Calculated properties

Crystal  Space group  System  Theory  Result  measured
YSc<sub>7</sub>In<sub>4</sub>N<sub>12</sub>  I4mm  -  GGA-PBEsol  mean electron mass 0.23 m_e  -
InGaN<sub>2</sub> (10-10) surface  R-3m  d<sub>slab</sub> = 4.6 Å  GGA-PBE  mean distance to the nearest neighbour 1.993 Å; distance between the film's outermost nuclei 4.550 Å; shortest distance between two atoms 1.794 Å  -
layered LiMoO2  R-3m  -  GGA-PBEsol  lattice constant a 2.756 Å; lattice constant c 16.02 Å; density 6.376 g/cm³; mean distance to the nearest neighbour 2.062 Å; shortest distance between two atoms 2.046 Å  a = 2.866, c = 15.474 Å (neutron powder diffraction)
InGa<sub>2</sub>As<sub>3</sub>  P1  neutral V<sub>Ga</sub> (site 1 of 4), vs. pure elements, 24 atoms/cell  PET-OMAD-S (machine-learned potential)  defect formation energy 2.96 eV  -
RuCoSi<sub>2</sub> (001) surface  P2<sub>1</sub>  d<sub>slab</sub> = 13.7 Å  r²SCAN  density of states within about 0.2 eV of the Fermi level 0.324 states/eV per atom; spin polarisation near the Fermi level 18.32 %; largest spin moment on one atom 0.940 μB  -
Al<sub>2</sub>O<sub>3</sub> (11-20) surface  R3m  d<sub>slab</sub> = 7.6 Å  GGA-PBEsol  mean distance to the nearest neighbour 1.797 Å; distance between the film's outermost nuclei 7.230 Å; shortest distance between two atoms 1.708 Å  -
TaNbN2  Imm2  (100) surface, 4.4 Å film  GGA-PBEsol  density of states within about 0.2 eV of the Fermi level 0.826 states/eV per atom  -
BaSr<sub>3</sub>Mg<sub>2</sub>P<sub>3</sub>Cl<sub>3</sub>  Cm  -  GGA-PBEsol  energy of formation -1.35 eV/atom  -